DFT results

Compound, Space group, System, Method, Theoretical Eg [eV], measured
ordered CdS0.75Te0.125Se0.125, Pm, -, SCAN, 0.47, -
ScIn3O6, R-3, -, PBEsol, 1.96, -
Y3PSe2, P-3m1, "(11-20) surface, 8.0 Å film", PBEsol, 0.00, -
NiCoTi2, Amm2, -, HSEsol, 0.00, -
Ni2PtSi3, R3m, "(11-20) slab, 5.6 Å film", r2SCAN, 0.00, -
Al3CuMg3Ge2, P-62m, "(10-10) slab, 17.4 Å film", HSE06, 0.00, -
ZnPt5Mn2, Pbam, "(100) slab, 13.6 Å film", HSE06, 0.00, -
WSSe, Pnnm, "two-dimensional (2D) nanosheet, 2 layers", GLLB-SC, 2.00, "WSSe (P3m1): optical gap 1.89 eV (film, 1 layer, 4 K, reflectance contrast and photoluminescence)"